BaAu (Pnma): calculated and measured properties

Volume: lab: 32.83 Å³/atom (diffraction) | calculated: LDA 30.73 Å³/atom; r2SCAN+rVV10 32.56 Å³/atom; PBEsol 31.76 Å³/atom; PET-MAD-S 1.6 (machine-learned potential) 33.18 Å³/atom; PBE 34.2 Å³/atom; r2SCAN 33.48 Å³/atom; SevenNet-l3i5 (machine-learned potential) 35.01 Å³/atom; BEEF-vdW 35.33 Å³/atom; MACE-MPA-0 (machine-learned potential) 34.62 Å³/atom